DFT results

## CuAlSi2As4 (Pc)
DFT-HSE06 results
calculated band gap: 1.36 eV

## CaHgTi2O6 (I-42m, #121)
DD-r2SCANH with spin-orbit coupling results
calculated band gap: 3.01 eV

## PbSn2PoTe2 (I4/mmm, #139)
DFT-HSE06 results
calculated band gap: 0.32 eV

## Cu4ZnS5 (P3m1, #156)
DFT-r2SCAN results
calculated band gap: 0.00 eV

## Mg3CdZn4Si6As12S2 (P1, #1)
r2SCANh results
calculated band gap: 2.30 eV

## TaO2Br (tantalum dioxybromide) (Cmcm, #63)
DFT-r2SCAN results
calculated band gap: 2.39 eV

## BaCdO2 (Pnma, #62)
DFT-HSE06 results
calculated band gap: 2.34 eV

## TeO2 (tellurium dioxide) (P2_12_12_1, #19)
r2SCAN+rVV10 results
calculated band gap: 3.48 eV
expt.: TeO2 (α, P41212): optical gap 3.75 eV

## BaZrPo3 (Pnma, #62)
r2SCAN+rVV10 results
remark: without spin-orbit coupling
calculated band gap: 0.00 eV

## CaFe2O4-type strontium yttrium oxide
DFT-HSE06 results
calculated band gap: 5.30 eV
expt.: band gap 6.1 eV (vacuum-ultraviolet reflectance)

## Tl2TeCl6 (Fm-3m, #225)
r2SCAN+rVV10 results
calculated band gap: 2.59 eV

## Zr2PdPtSn2 (P-4m2, #115)
DFT-r2SCAN results
calculated band gap: 0.67 eV

## Sr11Bi4Sb6 (I4/mmm, #139)
DFT-HSE06 results
calculated band gap: 0.00 eV

## CsSnCl3 (cesium tin chloride) (Pna2_1, #33)
DFT-HSE06 results
calculated band gap: 3.19 eV
expt.: CsSnCl3 (phase not stated): band gap 2.8 eV

## CrHf2Ge2TaN8 (P222_1, #17)
DFT-PBEsol results
calculated band gap: 0.00 eV

## KNaCu6S4 (P-3m1, #164)
an optimally tuned hybrid with spin-orbit coupling results
calculated band gap: 2.42 eV

## SmScO3 (samarium scandate) (Pnma, #62)
DFT-r2SCAN results
remark: 4f levels left out
calculated band gap: 4.99 eV
expt.: SmScO3 (Pnma): band gap 5.55 eV (film, ellipsometry)

## ZnGaGeN3 (P21)
DFT-r2SCAN results
calculated band gap: 2.23 eV
expt.: ZnGaGeN3 (alloy, P63mc): band gap 3.03 eV (diffuse reflectance)

## Mg2Pt3O8 (C2/m, #12)
DFT-r2SCAN results
calculated band gap: 1.75 eV

## Sr3W2O3N4 (Fmm2, #42)
rev-vdW-DF2 results
calculated band gap: 0.83 eV

## double perovskite Eu2HoTaO6
DFT-HSE06 results
remark: 4f levels left out
calculated band gap: 2.06 eV

## YAcO3 (Pnma, #62)
PBE0 results
calculated band gap: 6.58 eV

## ordered Mg0.5Hg0.5O (R-3m, #166)
DFT-HSE06 results
calculated band gap: 3.14 eV

## chalcopyrite MgSiP2 (I-42d)
DFT-HSE06 results
calculated band gap: 1.96 eV
expt.: band gap 2.34 eV (chalcopyrite, UV-vis-NIR transmittance)